Formula & Space group & System & experimental value & Theory & Result \\
\hline
CaMnF6 & Fm-3m & Fe_Mn center, 1 in 4 & - & r²SCAN & lattice constant a 8.119 Å; mean distance from the doped site to its 6 nearest neighbours 1.830 Å; change in volume per atom 0.439 % \\
Hf2Ta2C3 & R3m & - & - & r²SCAN & lattice constant a 3.203 Å; lattice constant c 31.05 Å; density 13.63 g/cm³; mean distance to the nearest neighbour 2.220 Å; shortest distance between two atoms 2.144 Å \\
BaInAs & Pnma & - & - & r²SCAN & lattice constant a 7.944 Å; lattice constant b 5.066 Å; lattice constant c 9.620 Å \\
KCdCO3F & P-6c2 & Ba_K center, 1 in 6 & - & r²SCAN & lattice constant a 5.145 Å; lattice constant c 8.969 Å; mean distance from the doped site to its 9 nearest neighbours 2.780 Å; change in volume per atom 1.587 % \\
YPd2Al & P6_3/mmc & Ni_Al center, 1 in 8 & - & r²SCAN & lattice constant a 4.340 Å; lattice constant c 9.116 Å; mean distance from the doped site to its 6 nearest neighbours 2.609 Å; change in volume per atom -0.674 % \\
Cu2InGaTe4 & I-42m & Cd_In center, 1 in 4 & - & r²SCAN & lattice constant a 6.126 Å; lattice constant c 12.24 Å; mean distance from the doped site to its 4 nearest neighbours 2.812 Å; change in volume per atom -0.286 % \\
CaPt2 & P6_3/mmc & - & - & r²SCAN & lattice constant a 5.398 Å; lattice constant c 8.909 Å; density 12.71 g/cm³; mean distance to the nearest neighbour 2.841 Å; shortest distance between two atoms 2.664 Å \\
V5Pd & C2/m & Nb_V center (site 2 of 3), 1 in 20 & - & r²SCAN & lattice constant a 4.394 Å; lattice constant b 12.34 Å; lattice constant c 3.021 Å; mean distance from the doped site to its 14 nearest neighbours 2.813 Å; change in volume per atom 1.665 % \\
NbMo3S3Se5 & Cm & - & - & r2SCAN+D3(BJ) & lattice constant a 25.96 Å; lattice constant b 3.297 Å; lattice constant c 5.704 Å \\
Ru3Te8 & R-3 & I_Te center (3-fold site), 1 in 24 & - & r²SCAN & lattice constant a 9.347 Å; lattice constant c 10.92 Å; mean distance from the doped site to its 3 nearest neighbours 2.793 Å; change in volume per atom 0.276 % \\
4H-Ge & P6_3/mmc & - & a = 3.99, c = 13.107 Å (4-layer polytype, powder X-ray diffraction refinement); Ge (diamond, Fd-3m): density = 5.3267 g/cm³ (300 K) & GGA-PBEsol & lattice constant a 4.016 Å; lattice constant c 13.16 Å; density 5.248 g/cm³; mean distance to the nearest neighbour 2.457 Å; shortest distance between two atoms other than H 2.454 Å \\
NpS & Fm-3m & - & a = 5.527 Å (300 K) & GGA-PBEsol & lattice constant a 5.418 Å; density 11.24 g/cm³; mean distance to the nearest neighbour 2.709 Å; shortest distance between two atoms 2.709 Å \\
ordered Cd0.25Hg0.75Te & Amm2 & Au_Hg center (site 1 of 2), 1 in 12 & - & r²SCAN & lattice constant a 4.596 Å; lattice constant b 9.268 Å; lattice constant c 13.15 Å; mean distance from the doped site to its 4 nearest neighbours 2.726 Å; change in volume per atom -1.280 % \\
W3MoSe5Te3 & P1 & Sb_Te center (next to 3 W), 1 in 12 & - & r2SCAN+rVV10 & lattice constant a 3.389 Å; lattice constant b 5.860 Å; lattice constant c 14.04 Å; mean distance from the doped site to its 3 nearest neighbours 2.753 Å; change in volume per atom -0.428 % \\
TiNi7 & Fm-3m & Mn_Ti center, 1 in 4 & - & r²SCAN & lattice constant a 7.051 Å; mean distance from the doped site to its 12 nearest neighbours 2.489 Å; change in volume per atom -0.215 % \\
Hf4IrZn3 & Pmmm & - & - & r²SCAN & lattice constant a 3.384 Å; lattice constant b 4.578 Å; lattice constant c 9.080 Å \\
ordered HfS0.75Se1.25 & Pm & - & - & r2SCAN+D3(BJ) & lattice constant a 6.409 Å; lattice constant b 3.701 Å; lattice constant c 12.17 Å \\
Y2NbIr3 & P63/mmc & Ta substituting for Nb, 1 in 6 & - & r²SCAN & lattice constant a 5.610 Å; lattice constant c 8.247 Å; mean distance from the doped site to its 6 nearest neighbours 2.650 Å; change in volume per atom 0.001 % \\
Li2MgSi & F-43m & - & - & r²SCAN & lattice constant a 6.360 Å \\
Li2OsCl6 & R-3 & Al_Os center, 1 in 4 & - & r2SCAN+D3(BJ) & lattice constant a 6.164 Å; lattice constant c 17.10 Å; mean distance from the doped site to its 6 nearest neighbours 2.334 Å; change in volume per atom 0.036 % \\
RbTaP2O8 & C2/m & S_O center (site 2 of 3), 1 in 24 & - & r²SCAN & lattice constant a 8.703 Å; lattice constant b 5.243 Å; lattice constant c 8.649 Å; mean distance from the doped site to its nearest neighbour 1.932 Å; change in volume per atom 3.511 % \\
hexagonal YGaO3 & P6_3cm & Zn_Ga center, 1 in 6 & - & r²SCAN & lattice constant a 6.078 Å; lattice constant c 11.58 Å; mean distance from the doped site to its 5 nearest neighbours 2.033 Å; change in volume per atom 0.530 % \\
SnSi5C6 & Cm & B_Si center (site 2 of 5), 1 in 15 & - & r²SCAN & lattice constant a 11.68 Å; lattice constant b 3.117 Å; lattice constant c 7.543 Å; mean distance from the doped site to its 4 nearest neighbours 1.802 Å; change in volume per atom -1.623 % \\
D022 NbPd3 & - & Re_Nb center, 1 in 9 & - & r²SCAN & lattice constant a 3.893 Å; lattice constant c 8.016 Å; mean distance from the doped site to its 12 nearest neighbours 2.760 Å; change in volume per atom -0.528 % \\